Calculated properties

| formula | space group | case | experiment | method | remark | theoretical energy band gap [eV] |
|---|---|---|---|---|---|---|
| MnNi7 | Fm-3m, cubic | (001) biaxial strain, ε_∥ = -2.25%, ε_⊥ = 0 | - | DFT-LDA | - | 0.00 |
| ordered AlP0.8Sb0.2 | Imm2, orthorhombic | - | - | HSE06 hybrid DFT | - | 1.17 |
| Sc2BiSbSe4Te2 | Cm | - | - | DFT-LDA | - | 0.73 |
| WO2 | Fm-3m, cubic | (001)-plane biaxial strain: -0.5% | - | MS-B86bl | - | 0.00 |
| MnFeAuC | P2/m | - | - | HSE12 | - | 0.00 |
| In3GaNSb3 | Pm | - | - | HSE06 hybrid DFT | - | 0.00 |
| NbRu3 | P6_3/mmc, hexagonal | lattice parameters set to WRu3 values | unstrained NbRu3 (phase not stated): band gap 0 eV (a metal, no gap) | HSE06 hybrid DFT | - | 0.00 |
| ordered Mg0.25Hg0.25Zn0.5Se | P-4m2, tetragonal | (001)-plane biaxial strain: -1.5% | - | HSE06 hybrid DFT | - | 1.65 |
| Li3BrICl | Cc, monoclinic | (100)-plane biaxial strain: +1.5% | - | HSE06 hybrid DFT | - | 5.47 |
| ordered PbS0.8Te0.2 | P3m1, trigonal | - | - | CAM-B3LYP | - | 3.77 |
| ZrPtZn | P-62m, hexagonal | lattice parameters set to ZrPtAl values | - | HSEsol | - | 0.00 |
| alpha-TiBr3 | - | - | - | r2SCAN meta-GGA | - | 0.48 |
| Au4CuGaAs | P4/mmm, tetragonal | - | - | HSE06 hybrid DFT | doubtful: it relaxed to a cell whose proportions differ from the given one's by over 8% | 0.00 |
| FeSi-type RuSi | P2_13, cubic | -1.5% strain applied along the [001] axis | unstrained RuSi (P213): band gap 0.31 eV (activated resistivity) | rVV10 | - | 0.15 |
| ordered GeS1.5Se0.5 | Pm, monoclinic | (100)-plane biaxial strain: -2% | - | B1WC | - | 0.84 |
| IrAsTe | Pmn2_1, orthorhombic | - | - | SCAN0 | - | 1.52 |